Simulation summary

KNaZrF6 in P312 | PBE | computed least direct gap: 6.99 eV
Tl2HgSnTe4 in I-42m | r²SCAN | volume: 33.9 Å³ per atom; vs experiment: volume = 31.54 Å³/atom (175 K, diffraction)
KBaRu4Ge4 in F222 | r²SCAN | computed band gap: 0.00 eV
Ni2O3 (nickel(III) oxide) in R-3 | HSE06 | formation energy: -1.03 eV per atom; vs experiment: Ni2O3 (phase not stated): formation enthalpy = -487 kJ/mol (298 K)
TiAl3-type TaGa3 | r²SCAN | density: 10.41 g/cm³ | cohesive energy: 4.32 eV/atom | states at Fermi level: 0.16 per eV per atom
LaAu2Al2 in P4/nmm | r²SCAN | magnetic moment: 0.00 μB per atom
CuCdBS3 in Cc | HSEsol | computed least direct gap: 2.46 eV | density: 4.65 g/cm³ | energy above competing phases: 67 meV/atom
ErCrO4 in I4_1/a | r2SCAN+U | volume: 11.4 Å³ per atom; vs experiment: ErCrO4 (I41/amd): volume = 12.84 Å³/atom (diffraction)
LiPt3B in P-62m | PBE | formation energy: -0.52 eV per atom
LuBiO4 in P2/c | PBE | magnetic moment: 0.00 μB per atom
defect pyrochlore CsTaTeO6 in Imma | PBE | density: 6.27 g/cm³ | cohesive energy: 5.28 eV/atom
H6P3O5Cl3 in P1 | r2SCAN+D3 | density: 1.87 g/cm³
InSe (indium monoselenide) in I-42d | r2SCAN+rVV10 | magnetic moment: 0.00 μB per atom
Lu4Ni3 in I-43d | r²SCAN | formation energy: -0.30 eV per atom
Cr2Fe4Ge in R-3m | r²SCAN | largest atomic moment: 2.77 μB | magnetisation: 0.00 T | size of the spin polarisation at Fermi level: 0.0 % | lead of parallel spins over the best other order: -29 meV per magnetic atom
GdHfOs2 in Fm-3m | r²SCAN | shear modulus: 85 GPa | Young's modulus: 220 GPa